rhombohedral magnesium hexafluorosilicate (MgSiF₆) (R3̄, no. 148), gap: HSE06, wavelength: 157, thickness: 500 by r²SCAN with independent particles and HSE06's gap, where absorption reaches 1 per μm (remark: 0.55 eV above the gap) => E(α = 1 μm⁻¹) 10.96 eV
nickel orthosilicate olivine by r2SCAN meta-GGA => cell volume per atom 10.1 Å3/atom [lab value: volume = 10.10 Å³/atom (298 K, diffraction)]
orthorhombic VMn₃ (Immm, no. 71) by OFR2 => volumetric mass density 8.06 g/cm³, DOS(EF) 1.05 per eV per atom
tetragonal ScFe₄Ga₈ (I4/mmm, no. 139) by r2SCAN meta-GGA => energy of the lowest non-altermagnetic order relative to the lowest altermagnetic order -40.8 meV per magnetic atom
rhombohedral MgTi₄V₇O₁₆(101̄4) surface (R3̄m, no. 166) by r²SCAN+U => specific surface energy 1.58 J m-2
orthorhombic Lu₂Fe₃CoSi₄ (C222, no. 21) by r2SCAN meta-GGA => volumetric mass density 7.82 g/cm³, E_coh per atom 5.18 eV/atom, DOS(EF) 0.435 per eV per atom
rhombohedral manganese orthotellurate (Mn₃TeO₆) (R3, no. 146) by r²SCAN+U => volumetric mass density 5.52 g/cm³ [lab value: Mn3TeO6 (Mg3TeO6 type, R-3): density = 5.31 g/cm³ (X-ray density)]
tetragonal AgCuPtS₂ (P4̄m2, no. 115) by r²SCAN+rVV10 => cell volume per atom 17.6 Å3/atom
orthorhombic Zn₃VO₅ (Cmcm, no. 63) by r²SCAN+U => heat of formation -1.73 eV/atom
Y2MnNi3 (P-3m1) by r2SCAN meta-GGA => heat of formation -0.27 eV/atom
tetragonal MnPd₂Al₆ (I4/mmm, no. 139) by r2SCAN meta-GGA (remark: the magnetic order is undecided) => largest atomic magnetic moment 3.08 μ_B, Js 0.00 T, Fermi-level spin polarization magnitude 0.00 %, magnetic energy difference ΔE = E_other − EFM (lowest-energy other order) -1 meV per magnetic atom
triclinic Li₂C₂O₄·6H₂O (P1̄, no. 2) by r²SCAN+rVV10 => cell volume per atom 8.0 Å3/atom
trigonal zinc thiogallate (ZnGa₂S₄) (P3̄m1, no. 164) by r2SCAN meta-GGA => computed band gap 0.20 eV
trigonal Mo₃N₄ (P3̄1m, no. 162) by r2SCAN meta-GGA (remark: the magnetic order is undecided) => magnetization M 0.04 Bohr magnetons per atom
monoclinic Y₂Pt₃Si (P2₁, no. 4) by r2SCAN meta-GGA => magnetization M 0.00 Bohr magnetons per atom
MgSi (P21/m) by r2SCAN meta-GGA => magnetization M 0.00 Bohr magnetons per atom
GaGe2Sb (I-42d), (001) surface by r²SCAN+rVV10 => specific surface energy 0.82 J m-2
orthorhombic YGeN₂ (Pmm2, no. 25) by r2SCAN meta-GGA => computed band gap 0.32 eV
SrCaAu2As2 (Pnnm), start: HSE06 by G0W0@HSE06 with spin-orbit coupling => G₀W₀ margin of the topological class 0.85 eV, signed inversion gap at the G0W0 level (negative when bands are inverted) -0.85 eV, persistent inversion energy in the single-shot GW approximation -0.85 eV
rhombohedral K₄Cr₄Te₇Se (R3m, no. 160) by HSE06 hybrid DFT => computed band gap 0.44 eV
CdInSnMoO6 (R3) by r²SCAN+U => largest atomic magnetic moment 1.76 μ_B, Js 0.00 T, magnetic energy difference ΔE = E_other − EFM (lowest-energy other order) -2 meV per magnetic atom
GaTiO3 (Pbam) by r²SCAN+U => cell volume per atom 10.8 Å3/atom
hexagonal HfTi₇MnB₁₈ (P6mm, no. 183) by r2SCAN meta-GGA => volumetric mass density 5.47 g/cm³, E_hull (compound itself excluded from the hull) 5 meV atom⁻¹, E_coh per atom 6.72 eV/atom, DOS(EF) 0.11 per eV per atom
rhombohedral Fe₈Si(31̄2̄1) surface (R3̄, no. 148) by r2SCAN meta-GGA => specific surface energy 2.57 J m-2
trigonal Bi₄As₂Se₃ (P3̄m1, no. 164) by r²SCAN+D4 => computed minimum direct band gap 0.57 eV
BeB12N2 (R-3m) by diffusion Monte Carlo on cohesion (with LDA's fixed nodes) => DMC cohesive energy 6.17 eV/atom
tetragonal Th₂MnCoC₂H₂ (P4₂/mnm, no. 136), double counting: fixed, bands: r2scan, kelvin: 600 by r²SCAN+DMFT at 600 K with a fixed double counting, paramagnetic => band gap of the paramagnetic state from DMFT 0.0 eV, largest long-lived local moment of the paramagnet along a single axis from dynamical mean-field theory 0.55 μ_B, maximum root-mean-square z component of the instantaneous local moment in DMFT 1.96 μ_B
triclinic MgCr(CO₃)₂ (P1̄, no. 2) by HSE06+D3 => cell volume per atom 9.6 Å3/atom
monoclinic KAl₂SbO₆ (C2/m, no. 12) by r2SCAN meta-GGA => heat of formation -2.49 eV/atom
millerite (nickel(II) sulfide) (R3m, no. 160) by r²SCAN+rVV10 => heat of formation -0.48 eV/atom [lab value: formation enthalpy = -84.9 kJ/mol (millerite, 298.15 K)]
monoclinic Nb₂Cu₂B (Cm, no. 8) by r2SCAN meta-GGA => magnetization M 0.00 Bohr magnetons per atom
orthorhombic NdYSc₂O₆ (Pmc2₁, no. 26) by r2SCAN meta-GGA => volumetric mass density 5.52 g/cm³, E_hull (compound itself excluded from the hull) 10 meV atom⁻¹